Formula  Symmetry  Case  Theory  Computed smallest direct gap [eV]  experimental value
Cd3SeTe2  No. 156  -1% uniaxial strain along [0001]  r2SCAN  0.747  -
Ba2O6SnTi  No. 225  at 9 GPa  r²SCAN+rVV10  3.683  -
S2W  No. 194  -1% biaxial strain in the (0001) plane  GFN1-xTB (tight binding)  2.314  unstrained S2W (P63/mmc): smallest direct gap 2.0 eV (300 K, A exciton transition energy, exciton binding not added)
Al2SiO5  C2/c  -  r2SCAN  6.418  Al2SiO5 (Pnma): band gap 9.1 eV (single crystal, XPS valence edge plus core-level electron energy loss onset)
Al2NbO8Ta  No. 8  +2.4% biaxial strain in the (010) plane, other dimensions held  PBE  3.809  -
cubic Br6K2Sn  -  -  PBE0@PBE  2.993  -
Al4GaInN6  No. 8  -  PBE  2.408  -
GeO8Zr3  No. 10  -  HSE06  3.882  -
Ba2O6PbTi  No. 123  -  AM05  1.238  -
ordered ZnS0.75Se0.25  No. 156  -1% biaxial strain in the (0001) plane  PBE0@PBE  3.213  -
O3SrTi  No. 127  -  PBE  1.899  O3SrTi (cubic perovskite, Pm-3m): smallest direct gap 3.77 eV (single crystal, 300 K, spectroscopic ellipsometry)
Li3PS4  No. 121  -  PBE  2.773  -
B3N4Sc  No. 44  at 3 GPa  LDA  1.166  -
rutile F2Mg  -  +1.6% uniaxial strain along [110]  GW (G0W0 from PBE)  11.05  unstrained F2Mg (P42/mnm): band gap 12.4 eV (reflectance)
O2Ti  No. 180  -  PBE  3.542  O2Ti (anatase, I41/amd): smallest direct gap 3.98 eV (experiment quoted from earlier work)
AlGaInP3  No. 156  -  r²SCAN+D3(BJ)  1.554  -
Mn4SeTe3  Pmm2  -  vdW-DF-cx  0.714  -
Bi2MgO6Ti  No. 148  +3% biaxial strain in the (0001) plane, other dimensions held  vdW-DF  2.377  -
HfO6Pb2Ti  No. 99  +1.6% biaxial strain in the (001) plane  r2SCAN  2.283  -
W3MoO12  P4mm  +2% biaxial strain in the (001) plane  HSE06@PBE  1.768  -
BiSbTe3  -  freestanding sheet  PBEsol  1.049  -
ordered Sc0.6In0.4N  No. 139  +2% biaxial strain in the (001) plane  PBE  0.601  -
FeOF  Pmn21  -3.6% biaxial strain in the (001) plane, other dimensions held  LDA  0.824  -
InN4Sc2Y  No. 139  +2.25% uniaxial strain along [100]  HSE03  1.508  -